First-principles data

DFT-LDA run on BiGe2Sb3Se8 (C222) finished: ΔE_f = -0.16 eV/atom
HSE06@PBE run on HfN8Si5 (I-4) finished: computed bandgap energy = 4.77 eV
GGA-PBEsol run on AuCuSn2 (P-3m1), [1-100] axis strained uniaxially by -1.5% finished: unit-cell parameter a = 4.196 Å, c-axis lattice parameter = 5.240 Å, D_calc = 10.22 g/cm3, mean nearest-neighbour distance = 2.664 Å, shortest Cu nearest-neighbour distance = 2.620 Å, longest Cu bond length in the first coordination shell = 2.721 Å [experimental value: unstrained AuCuSn2 (P-3m1): a = 4.26, c = 5.269 Å (single crystal, X-ray diffraction)]
r²SCAN run on nitratine (NNaO3) (remark: doubtful) finished: c-axis lattice parameter = 16.24 Å [experimental value: a = 5.07, c = 16.822 Å]
r²SCAN run on AlIn2GaAs4 (P-42m), +1.6% uniaxial strain along [001], other dimensions held finished: computed bandgap energy = 0.61 eV
revPBE+D3 run on Cd3Cu5 (Pmm2), on the lattice of Cd3Zn5 finished: average DOS within approximately ±0.2 eV of the Fermi level = 0.343 states/eV per atom
GGA-PBE run on InSb (Pmmn) finished: volume = 28.2 Å3/atom [experimental value: InSb (F-43m): volume = 34.12 Å³/atom (diffraction)]
HSE06@PBE run on K3TaNb2O9 (Cm), +2% biaxial strain in the (100) plane, other dimensions held finished: computed direct gap E_g,dir = 4.552 eV
PBE+D3(BJ) run on AlB2P3 (P3m1) finished: average DOS within approximately ±0.4 eV of the Fermi level = 0.299 states/eV per atom
PBE+D3 run on BaBiLi (P-62m), [0001] axis strained uniaxially by +1% (remark: without LO-TO splitting) finished: maximum zone-center phonon frequency (no LO-TO splitting) = 252 cm^-1
PET-MAD-S 1.6 (machine-learned potential) run on HfMoN3Ti (Imm2) finished: volume = 10.5 Å3/atom
r²SCAN run on SnSi2Ge3 (Imm2), +1% uniaxial strain along [001], other dimensions held finished: mean nearest-neighbour distance = 2.440 Å, shortest Sn nearest-neighbour distance = 2.605 Å, longest Sn bond length in the first coordination shell = 2.653 Å
GGA-PBEsol run on CdGa2O4 (Cc) finished: ΔE_f = -1.62 eV/atom [experimental value: CdGa2O4 (Fd-3m): formation enthalpy = -324.1 kcal/mol (298 K)]
GFN1-xTB (tight binding) run on MoNbS4 (P-6m2), at p = 1.5 GPa finished: volume = 16.6 Å3/atom
GGA-PBE run on MnSi2 (Fm-3m) finished: ΔE_f = -0.07 eV/atom
GGA-PBE run on Nb4W3Mo (Pm), -1.5% biaxial strain in the (001) plane finished: average DOS within approximately ±0.2 eV of the Fermi level = 0.619 states/eV per atom, strain energy per atom = 7.203 meV atom⁻¹, average in-plane stress (tensile positive) = -4.467 GPa